DFT results

According to DFT-PBEsol, Si3 Sn1 (space group #160) (uniaxially strained by -3% along [0001]) has a total energy per atom referenced to zero strain of 9.493 meV per atom and a tension-positive uniaxial stress of -4.315 GPa.
According to Stillinger-Weber (force field), S1 Se1 Zn2 (space group #156) (biaxially strained by +2.4% in the (0001) plane, cell otherwise fixed) has a total energy per atom referenced to zero strain of 13.42 meV per atom and a mean in-plane stress σ∥ (positive = tensile) of 4.029 GPa.
At the AM05+U level, MgMnSe2 (space group P-4m2) shows a largest single-site spin moment (m_max) of 4.569 μ_B.
According to MACE-MPA-0 (machine-learned potential), LaIrGe3 (space group I4mm) (+2% biaxial strain in the (001) plane, other dimensions held) has a total energy per atom referenced to zero strain of 12.88 meV per atom and a mean in-plane stress σ∥ (positive = tensile) of 4.841 GPa.
According to DFT (LDA), ScInN2 (space group P4/mmm) has a calculated minimum direct band gap of 0.967 eV.
At the PET-OMat-S (machine-learned potential) level, Mo2 N3 W1 (space group #187) (biaxially strained by +2% in the (11-20) plane, cell otherwise fixed) shows a total energy per atom referenced to zero strain of 21.43 meV per atom and a mean in-plane stress σ∥ (positive = tensile) of 15.98 GPa.
According to DFT-PBE, Cd2 Mg1 O4 Zn1 (space group #156) has a mean atomic volume of 14.6 A^3/atom.
According to DFT (LDA), Al1 As1 B1 N1 (space group #156) has a stiffness matrix element C13 of 49.83 GPa, a stiffness matrix element C33 of 358.6 GPa, a stiffness matrix element C44 of 73.05 GPa, a polycrystalline Poisson's ratio ν (Hill average) of 0.217, a polycrystalline longitudinal sound velocity of 8.287 km/s and an aggregate shear-wave velocity VS of 4.981 km/s.
At the PW91 level, Ti2 V1 (space group #187) shows a D(E) averaged from about 0.2 eV below to about 0.2 eV above EF of 1.454 states/eV per atom and an average vF of 2.068 10⁵ m/s.
At the PET-MAD-S 1.6 (machine-learned potential) level, Ag2 Cl3 Cs1 (space group #63) shows an E_f of -1.18 eV per atom.
According to DFT-PBEsol, Ge1 Ni2 Si1 (space group #31) (uniaxially strained by -1.2% along [001]) has a D(E) averaged from about 0.2 eV below to about 0.2 eV above EF of 0.273 states/eV per atom.
At the DFT (LDA) level, Cl6 Hf1 Pt1 (space group #149) (P = 3 GPa) shows a mean atomic volume of 20.0 A^3/atom.
According to rev-vdW-DF2, C6 Ta4 V1 W1 (space group #156) (under biaxial strain of -3.6% in the (0001) plane) has a mean atomic volume of 10.1 A^3/atom.
According to PET-OMAD-S (machine-learned potential), Lu2In3Al3 (space group Pmm2) has a modulus of rigidity (Hill average) of 33.24 GPa and an E_Hill of 85.95 GPa.
At the optB88-vdW level, As1 Br1 Cd2 (space group #156) shows an E_f of -0.43 eV per atom.
According to DFT-PBEsol, Mo1 N2 W1 (space group #164) (under biaxial strain of +2% in the (10-10) plane) has a D(E) averaged from about 0.2 eV below to about 0.2 eV above EF of 0.467 states/eV per atom, an average vF of 7.057 10⁵ m/s, a total energy per atom referenced to zero strain of 18.55 meV per atom and a mean in-plane stress σ∥ (positive = tensile) of 14.90 GPa.
According to DFT-r2SCAN, Pb2SnTaO6 (space group P4/mmm) has a calculated band gap Eg of 0.00 eV.
At the PET-OMAD-S+D3(BJ) (machine-learned potential) level, Cd1 Hg2 Se1 Te2 (space group #156) shows a B0 of 49 GPa.
According to PET-OMat-S (machine-learned potential), B2 Mn1 W1 (space group #38) has a modulus of rigidity (Hill average) of 163.2 GPa, an E_Hill of 409.0 GPa, a polycrystalline Poisson's ratio ν (Hill average) of 0.253, a polycrystalline longitudinal sound velocity of 6.596 km/s, an aggregate shear-wave velocity VS of 3.791 km/s and a Debye temperature derived from elastic moduli of 591.4 K.
At the PBE+D3(BJ) level, ReSTe (space group R3m) (+2% biaxial strain in the (0001) plane) shows a mean atomic volume of 20.2 A^3/atom. Experimentally, unstrained ReSTe (F-43m) has a volume of 21.19 Å³/atom (diffraction).
According to BLYP, a two-dimensional crystal of S1 Se1 V1 has a largest single-site spin moment (m_max) of 1.073 μ_B.
At the DFT-PBEsol level, FeNiB (space group Ima2) (+3.6% biaxial strain in the (001) plane) shows a maximum first-shell bond length around iron of 2.821 Å and an out-of-plane strain normal to (001) of -3.122 %.
According to PBE0@PBE, Cs3 F4 Rb1 (space group #65) (uniaxially strained by -0.75% along [100]) has a calculated band gap Eg of 8.00 eV.
According to MACE-MPA-0 (machine-learned potential), CuAu-ordered Ga2AsSb (space group P-4m2) has a modulus of rigidity (Hill average) of 27.45 GPa, an E_Hill of 69.80 GPa, a stiffness matrix element C11 of 92.53 GPa, a stiffness matrix element C12 of 17.76 GPa, a stiffness matrix element C13 of 40.24 GPa and a stiffness matrix element C33 of 76.63 GPa.
At the DFT-PBE level, ScSbO4 (space group Cmmm) (remark: doubtful: the differences between the cells may be largely numerical noise or rounding) shows a conduction-band effective mass of 0.33 mₑ.
At the DFT-PBE level, Br6 Cs1 Na1 Pb2 (space group #123) (at the lattice parameters of CsNaPb2I6) shows a reciprocal of the direction-averaged inverse hole effective mass of 0.249 mₑ.
At the vdW-DF-cx level, PbMgS2 (space group Cm) (remark: doubtful) shows a mean atomic volume of 23.1 A^3/atom.
At the MACE-MPA-0 (machine-learned potential) level, Nb1 O6 Sr2 Ti1 (space group #123) (uniaxially strained by -0.8% along [100]) shows a mean atomic volume of 12.9 A^3/atom.
At the PBE+D3(BJ) level, Ga1 In2 P1 Sb2 (space group #156) shows a mean atomic volume of 29.5 A^3/atom.
According to DFT-PBEsol, Fe3 Ni3 Pt2 (space group #47) (under +1.5% shear between [100] and [010]) has a D(E) averaged from about 0.2 eV below to about 0.2 eV above EF of 0.671 states/eV per atom, a spin polarisation of the electronic states near the Fermi level of -47.01 % and a largest single-site spin moment (m_max) of 3.030 μ_B.
At the DFT-PBEsol level, Ge1 Ni6 Si2 (space group #157) (at the lattice parameters of Pd6GeSi2) shows an average nearest-neighbor distance ⟨dNN⟩ of 2.448 Å and a mean first-shell distance ⟨R⟩ for the Ni site of 2.750 Å.
According to DFT-PBE, Ba1 Ca1 O6 Ti2 (space group #123) has a ρ_calc of 4.932 g/cm3, an average nearest-neighbor distance ⟨dNN⟩ of 2.140 Å, a lattice parameter along the a axis of 5.609 Å, a unit-cell edge length c of 3.950 Å and a ⟨dNN⟩ (Ca site, 12-fold coordination) of 2.777 Å.